Calculated properties

zinc-blende GaSb (F-43m), +1.5% biaxial strain in the (110) plane, other dimensions held by LAK → theoretical energy gap 0.00 eV; vs measured: unstrained GaSb (F-43m): band gap 0.67 eV (direct)
ordered Mg<sub>0.5</sub>Hg<sub>0.5</sub>S (P-4m2, #115), (001) biaxial strain, ε = +2% by HSE06@PBE → theoretical energy gap 2.12 eV
B2SbP (P-4m2) by PBEsol+D3(BJ) → theoretical energy gap 0.49 eV
ordered Ga<sub>0.5</sub>Al<sub>0.5</sub>N (P3m1, #156), (0001) biaxial strain, ε = +2.4% by GW (G0W0 from PBE) → theoretical energy gap 3.92 eV
KZnP (P-6m2, #187) by HSE06@PBE → theoretical energy gap 1.70 eV
B1 NaF, at a pressure of 3 GPa by PBE → theoretical energy gap 6.61 eV; vs measured: NaF (Fm-3m) at ambient pressure: band gap 11.5 eV
hcp Rb (P6<sub>3</sub>/mmc, #194) by PBEsol+D3(BJ) → theoretical energy gap 0.00 eV; vs measured: Rb (Im-3m): band gap 0 eV (a metal, no gap)
cubic ZnTe by PBE0@PBE → theoretical energy gap 2.92 eV; vs measured: band gap 2.39 eV (2 K)
ordered Zn<sub>0.25</sub>Cd<sub>0.75</sub>Se (Cm, #8) by PBE0@PBE → theoretical energy gap 2.27 eV
InBPSb (P3m1, #156) by HSEsol → theoretical energy gap 0.78 eV
xenotime-type LuAsO<sub>4</sub> by PBEsol → theoretical energy gap 3.61 eV
ScMgGe (P6<sub>3</sub>mc, #186), constrained to the ScAuGe lattice by SCAN → theoretical energy gap 0.00 eV
hexagonal WC, (10-10) biaxial strain, ε = +1.5% by PBEsol → theoretical energy gap 0.00 eV; vs measured: unstrained WC (P-6m2): band gap 0 eV (a metal, no gap)
rock-salt BaSe (Fm-3m, #225) by WC → theoretical energy gap 1.83 eV; vs measured: band gap 3.58 eV
Pt2Cu (P-3m1) by PBE → theoretical energy gap 0.00 eV
hexagonal CdS, at a pressure of 6 GPa by HSE06@PBE → theoretical energy gap 2.32 eV; vs measured: CdS (P63mc) at ambient pressure: band gap 2.5 eV (298 K)